DFT results

ordered Al₂Se₁.₅S₁.₅ [Cm, #8], under uniaxial strain of -1% in the [001] direction | r2SCAN+D3(BJ) | lattice constant a: 19.25 Å | lattice constant b: 3.668 Å | lattice constant c: 6.242 Å | density: 3.482 g/cm³ | mean distance to the nearest neighbour: 2.315 Å | shortest distance from S to its first shell of neighbours: 2.201 Å
LiLuC₂O₆ [R3̄, #148], under uniaxial strain of +2.4% in the [0001] direction | r2SCAN meta-GGA | lattice constant a: 4.782 Å | lattice constant c: 15.99 Å | density: 4.751 g/cm³ | mean distance to the nearest neighbour: 1.471 Å | shortest distance from Li to its first shell of neighbours: 2.195 Å | longest distance from Li to its first shell of neighbours: 2.195 Å
ZnO [P3m1, #156] | r2SCAN meta-GGA | lattice constant a: 3.225 Å | lattice constant c: 13.10 Å | density: 5.726 g/cm³ | mean distance to the nearest neighbour: 1.971 Å [measured: ZnO (phase not stated): density 5.68 g/cm³ (single crystal, hexagonal, class 6mm)]
LaGaSe₂ [Pmn2₁, #31] | GGA-PBEsol | lattice constant a: 4.278 Å | lattice constant b: 7.678 Å | lattice constant c: 5.828 Å | density: 6.360 g/cm³ | mean distance to the nearest neighbour: 2.721 Å
VCl₃ [R3̄c, #167] | r2SCAN meta-GGA | lattice constant a: 6.032 Å | lattice constant c: 16.21 Å | density: 3.068 g/cm³ | mean distance to the nearest neighbour: 2.389 Å | mean distance from V to its 6 nearest neighbours: 2.389 Å [measured: VCl3 (R-3): density 2.82 g/cm³ (293 K, pyknometry)]
Ta₂Si [I4/mcm, #140] | r2SCAN meta-GGA | lattice constant a: 6.176 Å | lattice constant c: 5.047 Å | density: 13.46 g/cm³ | mean distance to the nearest neighbour: 2.596 Å [measured: a = 6.157, c = 5.04 Å (CuAl2 type), density 13.54 g/cm³ (tetragonal, X-ray density)]
In₃AlN₃Sb [Cm, #8] | r2SCAN meta-GGA | lattice constant a: 7.640 Å | lattice constant b: 7.440 Å | lattice constant c: 6.117 Å | density: 6.280 g/cm³ | mean distance to the nearest neighbour: 2.105 Å | β of the conventional cell: 125.5 °
Y₂LuAlO [P4/mmm, #123] | r2SCAN meta-GGA | lattice constant a: 4.750 Å | lattice constant c: 4.540 Å | density: 6.415 g/cm³ | mean distance to the nearest neighbour: 2.515 Å | shortest distance from Lu to its first shell of neighbours: 2.270 Å | longest distance from Lu to its first shell of neighbours: 2.270 Å
SrAg3Ga2 [P6/mmm] | r2SCAN meta-GGA | lattice constant a: 5.785 Å | lattice constant c: 4.309 Å | density: 7.322 g/cm³ | mean distance to the nearest neighbour: 2.828 Å | mean distance from Ga to its 6 nearest neighbours: 2.726 Å
Ca₂AsI [R3m, #160] | r2SCAN meta-GGA | lattice constant a: 4.350 Å | lattice constant c: 23.22 Å | density: 3.691 g/cm³ | mean distance to the nearest neighbour: 3.032 Å
ScBiSe [P4/nmm, #129] | r2SCAN meta-GGA | lattice constant a: 3.883 Å | lattice constant c: 10.23 Å | density: 7.170 g/cm³ | mean distance to the nearest neighbour: 2.831 Å | mean distance from Bi to its 5 nearest neighbours: 3.106 Å
TeS₂ [C2, #5], at a pressure of 4 GPa | r2SCAN+rVV10 | lattice constant a: 7.086 Å | lattice constant b: 3.900 Å | lattice constant c: 4.976 Å | density: 4.630 g/cm³ | mean distance to the nearest neighbour: 2.220 Å | shortest distance from S to its first shell of neighbours: 2.076 Å
TaNbCuAl₃ [R3m, #160], under uniaxial strain of +2% in the [11̄00] direction | r2SCAN meta-GGA | lattice constant a: 5.188 Å | lattice constant c: 11.85 Å | density: 7.637 g/cm³ | mean distance to the nearest neighbour: 2.605 Å | shortest distance from Ta to its first shell of neighbours: 2.874 Å | longest distance from Ta to its first shell of neighbours: 3.204 Å
GaAl3AsSb3 [Amm2] | HSE06 hybrid DFT | lattice constant a: 4.282 Å | lattice constant b: 8.556 Å | lattice constant c: 12.09 Å | density: 4.431 g/cm³ | mean distance to the nearest neighbour: 2.574 Å | shortest distance from Sb to its first shell of neighbours: 2.624 Å
Li₂LaYSe₄ [P2/m, #10] | r2SCAN meta-GGA | lattice constant a: 6.944 Å | lattice constant b: 4.180 Å | lattice constant c: 7.253 Å | density: 4.691 g/cm³ | mean distance to the nearest neighbour: 2.875 Å | β of the conventional cell: 110.4 °
WPtAg [P4/nmm], +2.4% biaxial strain in the (001) plane | r2SCAN meta-GGA | lattice constant a: 2.855 Å | lattice constant c: 12.06 Å | density: 16.45 g/cm³ | mean distance to the nearest neighbour: 2.760 Å | shortest distance from Pt to its first shell of neighbours: 2.712 Å | longest distance from Pt to its first shell of neighbours: 2.921 Å
HfSeTe [P3m1] | r2SCAN+rVV10 | lattice constant a: 3.863 Å | lattice constant c: 6.510 Å | density: 7.600 g/cm³ | mean distance to the nearest neighbour: 2.740 Å | shortest distance from Hf to its first shell of neighbours: 2.668 Å | longest distance from Hf to its first shell of neighbours: 2.884 Å
Ca₂Cu₂SiGe [P6̄m2, #187] | GGA-PBEsol | lattice constant a: 4.099 Å | lattice constant c: 8.079 Å | density: 4.351 g/cm³ | mean distance to the nearest neighbour: 2.610 Å
BaAl₂Ge₂ [Fmmm, #69] | GGA-PBEsol | lattice constant a: 6.004 Å | lattice constant b: 6.008 Å | lattice constant c: 12.47 Å | density: 4.968 g/cm³ | mean distance to the nearest neighbour: 2.759 Å | mean distance from Al to its 4 nearest neighbours: 2.596 Å
CuAuSn [I4/mmm, #139], under uniaxial strain of +4.5% in the [110] direction | r2SCAN meta-GGA | lattice constant a: 4.192 Å | lattice constant c: 12.57 Å | density: 11.42 g/cm³ | mean distance to the nearest neighbour: 2.683 Å | shortest distance from Au to its first shell of neighbours: 2.654 Å | longest distance from Au to its first shell of neighbours: 3.058 Å
Sn₂Ge₂S₃Se [Cm, #8], (001) plane strained biaxially by +2% | GGA-PBEsol | lattice constant a: 13.56 Å | lattice constant b: 4.028 Å | lattice constant c: 6.816 Å | density: 5.038 g/cm³ | mean distance to the nearest neighbour: 2.608 Å | shortest distance from Ge to its first shell of neighbours: 2.461 Å
Sn₄Si₃C [P3m1, #156], (0001) plane strained biaxially by +0.75% | r2SCAN meta-GGA | lattice constant a: 4.109 Å | lattice constant c: 13.51 Å | density: 4.802 g/cm³ | mean distance to the nearest neighbour: 2.404 Å | shortest distance from C to its first shell of neighbours: 2.218 Å | longest distance from C to its first shell of neighbours: 2.447 Å
PdSeO₄ [C2/c, #15], under uniaxial strain of +2.4% in the [100] direction | GGA-PBEsol | lattice constant a: 7.957 Å | lattice constant b: 6.211 Å | lattice constant c: 7.720 Å | density: 4.382 g/cm³ | mean distance to the nearest neighbour: 1.734 Å | shortest distance from O to its first shell of neighbours: 1.680 Å [measured: PdSeO4 (C2/c): a = 8.171, b = 5.286, c = 8.115 Å (single crystal, single-crystal X-ray diffraction, on the paper's own axes)]
AgTeO [P1, #1], (001) plane strained biaxially by -2% | GGA-PBEsol | lattice constant a: 4.114 Å | lattice constant b: 4.510 Å | lattice constant c: 6.568 Å | density: 7.286 g/cm³ | mean distance to the nearest neighbour: 2.185 Å | shortest distance from O to its first shell of neighbours: 1.899 Å